DFT results

At the PET-OMAD-S (machine-learned potential) level, rhombohedral Ca2SbI (R-3m) (remark: without LO-TO splitting) shows an ω_max(Γ) of 199 cm^-1.
According to PET-MAD-S 1.6 (machine-learned potential), orthorhombic ordered Ba0.25Sr0.75Te (Cmmm) (remark: without LO-TO splitting) has an ω_max(Γ) of 142 cm^-1.
According to r²SCAN, tetragonal SiO2 (I-42d) (under uniaxial strain of +1% in the [110] direction) (remark: without LO-TO splitting) has an ω_max(Γ) of 1134 cm^-1. When unstrained SiO2 (rutile (stishovite), P42/mnm) is measured, the highest zone-centre phonon is 967 cm⁻¹ (Raman scattering).
At the LDA level, tetragonal Li4OI2 (I4/mmm) (remark: without LO-TO splitting) shows an ω_max(Γ) of 592 cm^-1.
According to PET-OMAD-S (machine-learned potential), rhombohedral CaSnSe2 (R-3m) (remark: without LO-TO splitting) has an ω_max(Γ) of 202 cm^-1.
At the GGA-PBEsol level, tetragonal Ca3MgAg2 (P4/mmm) (remark: without LO-TO splitting) shows an ω_max(Γ) of 198 cm^-1.
According to GGA-PBEsol, tetragonal RbBa2SbO (P4/mmm) (remark: without LO-TO splitting) has an ω_max(Γ) of 284 cm^-1.
At the r2SCAN+D3(BJ) level, trigonal Se (P3121) (remark: doubtful: it relaxed to a cell whose proportions differ from the given one's by over 8%; without LO-TO splitting) shows an ω_max(Γ) of 234 cm^-1. In the lab, it shows a highest zone-centre phonon of 29.5 meV (trigonal, A1 mode, Raman).
At the PET-OMAD-S (machine-learned potential) level, rhombohedral Sn3NO4F3 (R3) (external pressure of 10 GPa) (remark: without LO-TO splitting) shows an ω_max(Γ) of 1320 cm^-1.
At the GGA-PBEsol level, monoclinic RbNaMgO2 (C2/c) (remark: without LO-TO splitting) shows an ω_max(Γ) of 556 cm^-1.
According to GGA-PBEsol, rhombohedral ordered ZnS0.75Te0.25 (R3m) (under uniaxial strain of -4.5% in the [0001] direction, other dimensions fixed) (remark: without LO-TO splitting) has an ω_max(Γ) of 357 cm^-1.
According to rVV10, Sn2TiS3Se3 (P3m1) (at 1 GPa) (remark: without LO-TO splitting) has an ω_max(Γ) of 321 cm^-1.
At the GGA-PBEsol level, SnGe2Si5 (I-42m) (remark: without LO-TO splitting) shows an ω_max(Γ) of 477 cm^-1.
According to PET-OMAD-S (machine-learned potential), tetragonal ordered CdSe0.25Te0.75 (I-42m) (remark: without LO-TO splitting) has an ω_max(Γ) of 172 cm^-1.
At the GGA-PBEsol level, monoclinic Ba3Sr3P3ICl2 (Cm) (remark: without LO-TO splitting) shows an ω_max(Γ) of 247 cm^-1.
At the PET-OMat-S (machine-learned potential) level, rhombohedral In4NAs3 (R3m) (remark: without LO-TO splitting) shows an ω_max(Γ) of 465 cm^-1.
At the SevenNet-0 (machine-learned potential) level, monoclinic CsNaZnS2 (C2/c) (remark: without LO-TO splitting) shows an ω_max(Γ) of 284 cm^-1.
At the MACE-MPA-0 (machine-learned potential) level, hexagonal IrB (P63/mmc) (remark: without LO-TO splitting) shows an ω_max(Γ) of 450 cm^-1.
According to SevenNet-l3i5 (machine-learned potential), tetragonal CaTi2Ir2 (I4/mmm) (external pressure of 7.5 GPa) (remark: without LO-TO splitting) has an ω_max(Γ) of 259 cm^-1.
At the GGA-PBEsol level, tetragonal Nb2RuCo (P4/mmm) (remark: without LO-TO splitting) shows an ω_max(Γ) of 254 cm^-1.
At the r²SCAN level, monoclinic CaMn2Bi2 (P21/m) (remark: not the ground state; doubtful; without LO-TO splitting) shows an ω_max(Γ) of 201 cm^-1.
At the MACE-MPA-0+D3(BJ) (machine-learned potential) level, 1T-PtS2 (remark: without LO-TO splitting) shows an ω_max(Γ) of 325 cm^-1. In experiments on PtS2 (P-3m1), the highest zone-centre phonon is 343 cm⁻¹ (film, Raman).
According to HSE, TiCr2 (Fd-3m) (-1.5% biaxial strain in the (001) plane) (remark: without LO-TO splitting) has an ω_max(Γ) of 421 cm^-1.
At the HSE level, SnSi2Ge2 (Cm) (at 0.5 GPa) (remark: without LO-TO splitting) shows an ω_max(Γ) of 412 cm^-1.
At the SevenNet-0 (machine-learned potential) level, tetragonal NdIrSi3 (I4mm) (same cell size and shape as NdCoSi3) (remark: without LO-TO splitting) shows an ω_max(Γ) of 401 cm^-1.
At the LDA level, hexagonal GaBNAs (P-6m2) (remark: without LO-TO splitting) shows an ω_max(Γ) of 942 cm^-1.
According to LDA, hexagonal VB2 (remark: without LO-TO splitting) has an ω_max(Γ) of 959 cm^-1.
According to Stillinger-Weber (force field), rhombohedral Cd3Zn4Se7 (R3m) (biaxial ε_∥ = -2%, (0001) plane) (remark: without LO-TO splitting) has an ω_max(Γ) of 330 cm^-1.
According to PET-OMat-S+D3(BJ) (machine-learned potential), NSe2O (P-1) (at 0.5 GPa) (remark: without LO-TO splitting) has an ω_max(Γ) of 777 cm^-1.
At the r²SCAN level, tetragonal LaAuGa6 (P4/mmm) (external pressure of 5 GPa) (remark: without LO-TO splitting) shows an ω_max(Γ) of 273 cm^-1.
According to r²SCAN, tetragonal RuPt (P4/mmm) (shear strain of +6.75% between the [100] and [001] directions) (remark: without LO-TO splitting) has an ω_max(Γ) of 227 cm^-1.
According to r²SCAN, rhombohedral Na2TaBiO6 (R3) (ε_biax = +1.6% in the (10-10) plane, all other strains zero) (remark: without LO-TO splitting) has an ω_max(Γ) of 798 cm^-1.